compound, space group, case, experiment, method, remark, result
Sr3GeO, Imma, on the lattice of Ba3GeO, -, HSEsol+SOC, -, calculated smallest direct gap 0.500 eV
zinc-blende AlN, -, +1.12% shear strain between [110] and [001], "AlN (F-43m): smallest direct gap = 5.93 eV (film, spectroscopic ellipsometry)", GW (G0W0@r2SCAN), -, calculated smallest direct gap 6.138 eV
3R-WS2, R3m, +2.4% shear strain between [11-20] and [1-100], "unstrained WS2 (3R, R3m): smallest direct gap = 2.06 eV (77 K, A exciton transition energy, exciton binding not added)", HSEsol, -, calculated smallest direct gap 2.411 eV
ZnWO4, C2/c, -, -, HSE06, -, calculated smallest direct gap 4.765 eV
AlBN2, P3m1, at 10 GPa, -, HSE06, -, calculated smallest direct gap 6.946 eV
MgZnO2, P3m1, "+4.5% uniaxial strain along [0001], other dimensions held", "MgZnO2 (alloy, P63mc): band gap = 4.5 eV (film)", HSE06, -, calculated smallest direct gap 3.311 eV
LiCdPTe4, I-4, -2.4% uniaxial strain along [110], -, HSE06, -, "calculated smallest direct gap 1.831 eV; energy relative to the unstrained cell 1.012 meV/atom; uniaxial stress, positive in tension -0.397 GPa"
In2Al2N3As, C2, on the lattice of In2Al2N3P, -, AM05, doubtful: the gap is so narrow that the bands may be crossed or inverted, calculated smallest direct gap 0.127 eV